With Stillinger-Weber (force field), we obtain for trigonal Cd3 S2 Se1 in #156 (-2% (0001) biaxial strain) (remark: without LO-TO splitting) a highest phonon wavenumber at q = 0 (without LO–TO splitting) of 381 1/cm.
Calculations on orthorhombic Nb1 O6 Si2 in #21 with DFT (PBE) (remark: without LO-TO splitting) yield a highest phonon wavenumber at q = 0 (without LO–TO splitting) of 1093 1/cm.
Calculations on a two-dimensional (2D) nanosheet of gallium selenide (GaSe) (ΔL/L0 = +3% along the in-plane direction orthogonal to a shortest lattice vector, other dimensions clamped) with r2SCAN+D3(BJ)-ATM (remark: without LO-TO splitting) yield a highest phonon wavenumber at q = 0 (without LO–TO splitting) of 305 1/cm.
With DFT (PBE), we obtain for zinc-blende SiGe in F-43m (+1.6% biaxial strain in the (110) plane, other dimensions held) (remark: without LO-TO splitting) a highest phonon wavenumber at q = 0 (without LO–TO splitting) of 388 1/cm. As measured, Si0.5Ge0.5 (diamond-type random alloy, Fd-3m) has a highest zone-centre phonon of 490 cm⁻¹ (film, 300 K, Raman scattering).
Calculations on w-AlN with PET-OMAD-S (machine-learned potential) (remark: without LO-TO splitting) yield a highest phonon wavenumber at q = 0 (without LO–TO splitting) of 712 1/cm. In experiments on AlN (F-43m), the highest zone-centre phonon is 646 cm⁻¹ (film, infrared spectroscopic ellipsometry).
Calculations on a sheet of BiInBr6 (+4.8% biaxial strain in its plane) with DFT (PBEsol) (remark: without LO-TO splitting) yield a highest phonon wavenumber at q = 0 (without LO–TO splitting) of 190 1/cm.
With MACE-MPA-0 (machine-learned potential), we obtain for monoclinic cobalt platinum nickel silicide (CoPt₂NiSi₄) in #6 (remark: without LO-TO splitting) a highest phonon wavenumber at q = 0 (without LO–TO splitting) of 382 1/cm.
Calculations on trigonal C1 Ge1 in #156 (-1.5% (0001) biaxial strain) with DFT (PBEsol) (remark: without LO-TO splitting) yield a highest phonon wavenumber at q = 0 (without LO–TO splitting) of 788 1/cm.
Calculations on trigonal ordered Hf₀.₅Zr₀.₅Se₂ in #164 (+2.25% (0001) biaxial strain) with PET-OMat-S+D3(BJ) (machine-learned potential) (remark: without LO-TO splitting) yield a highest phonon wavenumber at q = 0 (without LO–TO splitting) of 250 1/cm.
Calculations on InAlSb2 in P-4m2 (at 8 GPa) with DFT-LDA (remark: without LO-TO splitting) yield a highest phonon wavenumber at q = 0 (without LO–TO splitting) of 357 1/cm.
Calculations on trigonal yttrium gallium nitride (YGaN₂) in #156 with MACE-MPA-0 (machine-learned potential) (remark: without LO-TO splitting) yield a highest phonon wavenumber at q = 0 (without LO–TO splitting) of 556 1/cm.
Calculations on a two-dimensional (2D) nanosheet of Cl1 P1 W1 with PET-OMat-S (machine-learned potential) (remark: without LO-TO splitting) yield a highest phonon wavenumber at q = 0 (without LO–TO splitting) of 370 1/cm.
Calculations on NbTa in Pm-3m with DFT (PBEsol) (remark: without LO-TO splitting) yield a highest phonon wavenumber at q = 0 (without LO–TO splitting) of 198 1/cm.
Calculations on beta-Sn₃N₄ with PET-OMat-S (machine-learned potential) (remark: without LO-TO splitting) yield a highest phonon wavenumber at q = 0 (without LO–TO splitting) of 734 1/cm.
With PET-MAD-S 1.6 (machine-learned potential), we obtain for monoclinic C6 Ge1 Pb3 in #8 (remark: without LO-TO splitting) a highest phonon wavenumber at q = 0 (without LO–TO splitting) of 1272 1/cm.
With SevenNet-l3i5 (machine-learned potential), we obtain for zinc-blende GaSb ((001) plane strained biaxially by +2%, remaining dimensions unchanged) (remark: without LO-TO splitting) a highest phonon wavenumber at q = 0 (without LO–TO splitting) of 169 1/cm. As measured, unstrained GaSb (zinc blende, F-43m) has a highest zone-centre phonon of 225.6 cm⁻¹ (Raman scattering).
With MACE-MPA-0 (machine-learned potential), we obtain for ZnSnO3 in R32 (remark: without LO-TO splitting) a highest phonon wavenumber at q = 0 (without LO–TO splitting) of 630 1/cm.
Calculations on tetragonal Ba1 Cl1 F1 in #129 (in the SrFCl lattice) with SevenNet-l3i5 (machine-learned potential) (remark: without LO-TO splitting) yield a highest phonon wavenumber at q = 0 (without LO–TO splitting) of 336 1/cm.
Calculations on tetragonal hafnium tungsten oxide (HfWO₅) in #107 with PET-OMat-S (machine-learned potential) (remark: without LO-TO splitting) yield a highest phonon wavenumber at q = 0 (without LO–TO splitting) of 991 1/cm.
With rigid-ion Morse (force field), we obtain for GeSiO4 in Cmmm (+1.6% biaxial strain in the (001) plane) (remark: without LO-TO splitting) a highest phonon wavenumber at q = 0 (without LO–TO splitting) of 978 1/cm.
With DFT (PBEsol), we obtain for 3R-AgAlO₂ (-2.4% uniaxial strain parallel to [0001]) (remark: without LO-TO splitting) a highest phonon wavenumber at q = 0 (without LO–TO splitting) of 732 1/cm. Measurements on unstrained AgAlO2 (3-layer polytype, R-3m) find a highest zone-centre phonon of 711 cm⁻¹ (powder, Raman).
With MACE-MPA-0 (machine-learned potential), we obtain for orthorhombic C1 Si1 Ti2 in #59 (remark: without LO-TO splitting) a highest phonon wavenumber at q = 0 (without LO–TO splitting) of 628 1/cm.
With DFT (PBE), we obtain for trigonal yttrium lutetium oxide (YLuO₃) in #156 (remark: without LO-TO splitting) a highest phonon wavenumber at q = 0 (without LO–TO splitting) of 503 1/cm.
With MACE-MPA-0 (machine-learned potential), we obtain for Fe2MnNi2 in R-3m (remark: without LO-TO splitting) a highest phonon wavenumber at q = 0 (without LO–TO splitting) of 277 1/cm.
Calculations on α-cristobalite-like CO2 in P41212 with PBEsol+D3(BJ) (remark: without LO-TO splitting) yield a highest phonon wavenumber at q = 0 (without LO–TO splitting) of 1266 1/cm. In the lab, CO2 (alpha-CO2 (cubic), Pa-3) shows a highest zone-centre phonon of 2344 cm⁻¹ (film, 65 K, infrared transmission spectroscopy).
Calculations on orthorhombic ordered Hf₀.₂₅Ti₀.₂₅Zr₀.₅Se₂ in #21 with MACE-MPA-0 (machine-learned potential) (remark: without LO-TO splitting) yield a highest phonon wavenumber at q = 0 (without LO–TO splitting) of 204 1/cm.
With DFT (PBEsol), we obtain for trigonal Al3 As1 P2 in #156 ((0001) plane strained biaxially by -2.4%, remaining dimensions unchanged) (remark: without LO-TO splitting) a highest phonon wavenumber at q = 0 (without LO–TO splitting) of 456 1/cm.
With DFT-LDA, we obtain for hexagonal ordered SrBr₁.₅I₀.₅ in #187 ((101̄0) plane strained biaxially by +2.25%, remaining dimensions unchanged) (remark: without LO-TO splitting) a highest phonon wavenumber at q = 0 (without LO–TO splitting) of 162 1/cm.
With SevenNet-l3i5 (machine-learned potential), we obtain for cubic cesium tin fluoride (CsSnF₃) in #221 (remark: without LO-TO splitting) a highest phonon wavenumber at q = 0 (without LO–TO splitting) of 125 1/cm.
With PET-OMat-S (machine-learned potential), we obtain for rhombohedral ordered In₀.₄Ga₀.₄Al₀.₂P in #160 (remark: without LO-TO splitting) a highest phonon wavenumber at q = 0 (without LO–TO splitting) of 430 1/cm.
With DFT (PBEsol), we obtain for tausonite (SrTiO₃) (-2% uniaxial strain parallel to [110]) (remark: without LO-TO splitting) a highest phonon wavenumber at q = 0 (without LO–TO splitting) of 562 1/cm. Measurements on unstrained SrTiO3 (cubic perovskite, Pm-3m) find a highest zone-centre phonon of 544 cm⁻¹ (single crystal, 300 K, infrared ellipsometry).
With PET-OMAD-S (machine-learned potential), we obtain for a two-dimensional (2D) nanosheet of Bi1 Sb1 Te3 (remark: without LO-TO splitting) a highest phonon wavenumber at q = 0 (without LO–TO splitting) of 171 1/cm.